According to GGA-PBEsol, a two-dimensional (2D) nanosheet of PbAsSe has a ΔEf of 0.1 eV per atom. According to PET-MAD-S 1.6 (machine-learned potential), ScZn₂Se₃F (space group P6̄m2, #187) has a ΔEf of -1.5 eV per atom. According to GGA-PBEsol, Mn₅S₈ (space group C2/m, #12) has a ΔEf of -0.7 eV per atom. According to PET-OMat-S (machine-learned potential), Ag₃Ni₃Sn₂ (space group Pm, #6) has a ΔEf of 0.0 eV per atom. At the PET-MAD-S 1.6 (machine-learned potential) level, fluorite-type PtGa₂ (space group Fm3̄m, #225) shows a ΔEf of -0.6 eV per atom. At the r²SCAN level, In₄As₃Sb (space group Amm2, #38) (remark: doubtful: it includes the strain energy of another functional's geometry) shows a ΔEf of -0.3 eV per atom. At the MACE-MPA-0 (machine-learned potential) level, CdMgSSe (space group Pmm2, #25) shows a ΔEf of -1.0 eV per atom. At the DFT-LDA level, Si₄C₃Ge (space group P3m1, #156) (remark: doubtful: it includes the strain energy of another functional's geometry) shows a ΔEf of 0.1 eV per atom. At the PW91 level, Cu₂TaNbO₆ (space group R3̄, #148) (remark: doubtful: it includes the strain energy of another functional's geometry) shows a ΔEf of -2.1 eV per atom. According to SevenNet-0 (machine-learned potential), TeGeO₄ (space group Cmmm, #65) has a ΔEf of -1.2 eV per atom. At the AM05 level, GeBi₂SeTe₃ (space group Imm2, #44) (remark: doubtful: it includes the strain energy of another functional's geometry) shows a ΔEf of -0.1 eV per atom. At the r²SCAN level, a sheet of Zr2S2SeTe (remark: doubtful: it includes the strain energy of another functional's geometry) shows a ΔEf of -1.4 eV per atom. At the r²SCAN level, CdSc₂S₄ (space group Ama2, #40) (remark: doubtful: it includes the strain energy of another functional's geometry) shows a ΔEf of -1.6 eV per atom. At the PBE+D3(BJ) level, WMo₃S₄Se₄ (space group Pm, #6) shows a ΔEf of -0.8 eV per atom. According to PBE+D3(BJ), WMoS₄ (space group P6̄m2, #187) has a ΔEf of -1.0 eV per atom. At the GGA-PBE level, FeCoGeSi (space group P2₁, #4) shows a ΔEf of -0.3 eV per atom. At the GGA-PBE level, NiPdIn₂ (space group C2/m, #12) (remark: doubtful: it includes the strain energy of another functional's geometry) shows a ΔEf of -0.3 eV per atom. According to PET-OMat-S (machine-learned potential), SnPb₃Te₄ (space group R3m, #160) has a ΔEf of -0.4 eV per atom. At the PBE+D3(BJ) level, BiAsSeTe2 (space group R3m) shows a ΔEf of -0.2 eV per atom. At the revPBE level, B2 RuZr shows a ΔEf of -0.7 eV per atom. Experiment gives it a formation enthalpy of -137 kJ/mol (calorimetry). At the GGA-PBE level, Ag₂ZnSiS₄ (space group I4̄2m, #121) shows a ΔEf of -0.5 eV per atom. According to r²SCAN, Sr2ZrTiO6 (space group I4/m) has a ΔEf of -3.5 eV per atom. According to GGA-PBE, Ga4Sb3As (space group Cm) has a ΔEf of -0.2 eV per atom. At the GGA-PBEsol level, xifengite (Fe₅Si₃) (remark: doubtful: it includes the strain energy of another functional's geometry) shows a ΔEf of -0.4 eV per atom. In the lab, Fe5Si3 (P63/mcm) shows a formation enthalpy of -245 kJ/mol (298 K).